| crystal | symmetry | case | theory | remark | result | lab value |
|---|---|---|---|---|---|---|
| cubic KH | #225 | - | BLYP | - | formation energy -0.3 eV/atom | formation enthalpy = -57.7 kJ/mol (fcc) |
| hcp Tc | - | - | DFT (r2SCAN) | - | volume 14 Å³/atom | volume = 14.30 Å³/atom (diffraction) |
| cubic Sr(NO₃)₂ | #205 | - | DFT (r2SCAN) | - | isotropic shear modulus 14.0 GPa; isotropic Young's modulus 37.2 GPa; isotropic Poisson's ratio 0.333; elastic constant C11 48.5 GPa; elastic constant C12 31.5 GPa; elastic constant C13 31.5 GPa | shear modulus = 11.5 GPa (293 K, Hill average of single-crystal elastic constants), Young's modulus = 36 GPa (298 K, Hill average of single-crystal elastic constants), Poisson's ratio = 0.347 (293 K, Hill average of single-crystal elastic constants), C11 = 42.81 GPa (298 K), C12 = 29.21 GPa (293 K, ultrasonic) |
| orthorhombic ZnSiN₂ | - | with r2SCAN cell and atomic positions | r2SCAN0 | - | calculated least direct gap 6.23 eV | - |
| cubic NdB₆ | #221 | - | DFT-PBE | - | volume 10 Å³/atom | volume = 10.05 Å³/atom (diffraction) |
| AlSb | F-43m | - | DFT (LDA) | - | bulk modulus 56 GPa | bulk modulus = 58.2 GPa |
| BaFeSi4O10 | P4/ncc | - | B3LYP | - | formation energy -3.0 eV/atom | - |
| CoP | Pnma | - | B3LYP | - | magnetic moment 0.2 μB/atom | - |
| orthorhombic LaScO₃ | #62 | with r2SCAN cell and atomic positions | DD-r2SCANH with spin-orbit coupling | - | calculated least direct gap 6.64 eV | band gap = 6.0 eV (onset of optical conductivity) |
| Ba2In2Se5 | Pbca | - | DFT (r2SCAN) | - | calculated band gap 1.9 eV | - |
| orthorhombic GeS₂ | - | - | LAK | - | volume 27 Å³/atom | volume = 24.82 Å³/atom (diffraction) |
| rock-salt EuSe | #225 | - | HSEsol | - | bulk modulus 48 GPa | bulk modulus = 52 GPa (high-pressure compression) |
| Heusler Pd2TiSn | Fm-3m | - | vdW-DF2 | - | lattice constant a 6.649 Å | a = 6.335 Å (cubic MnCu2Al-type full Heusler, 300 K, powder XRD) |
| monoclinic Ba₃Sr₂Ti₅O₁₅ | #12 | with r2SCAN cell and atomic positions | DD-r2SCANH with spin-orbit coupling | - | calculated band gap 3.6 eV | Ba0.6Sr0.4TiO3 (alloy, Pm-3m): optical gap = 3.1 eV (ceramic, UV-vis absorption) |
| marcasite CrSb₂ | - | - | MS2 | - | longitudinal speed of sound 4.46 km/s; transverse speed of sound 2.65 km/s; Debye temperature 307 K | Debye temperature = 291.1 K (single crystal, calorimetric, T^3 fit of low-temperature heat capacity) |
| CdI2-type TiTe₂ | - | - | revPBE+D3 | - | formation energy -0.7 eV/atom | formation enthalpy = -50.9 kcal/mol, or -0.736 eV/atom |
| K2Cd(CN)4 | Fd-3m | - | DFT (LDA) | - | isotropic shear modulus 2.74 GPa; isotropic Young's modulus 7.86 GPa; isotropic Poisson's ratio 0.438; elastic constant C11 26.7 GPa; elastic constant C12 18.1 GPa; elastic constant C13 18.1 GPa | - |
| Th3P4-type La₃S₄ | - | - | optB86b-vdW | - | magnetic moment 0.0 μB/atom | - |
| α-Bi2O3 | P21/c | - | RPBE | - | lattice constant a 5.979 Å; lattice constant b 8.878 Å; lattice constant c 7.727 Å; cell angle β 113.15 degrees | a = 5.849, b = 8.166, c = 7.51 Å (monoclinic alpha, P21/c setting, on the paper's own axes) |
| B19 TiPt | - | - | MS2 | - | formation energy -1.0 eV/atom | - |
| orthorhombic Cs₂SO₄ | - | - | r2SCAN+D3 | the highest of several in any direction | LO phonon at Γ 1155 cm⁻¹ | - |
| dhcp La | - | - | AM05 | - | lattice constant a 3.681 Å; lattice constant c 11.776 Å | a = 3.76 Å (hcp) |
| Fe2VSn | Fm-3m | - | rev-vdW-DF2 | - | lattice constant a 5.970 Å | a = 5.959 Å (diffraction) |
| monoclinic Sm₂Mn₃Sb₄S₁₂ | #12 | with r2SCAN cell and atomic positions | HISS | 4f levels left out | calculated least direct gap 2.32 eV | optical gap = 1.5 eV |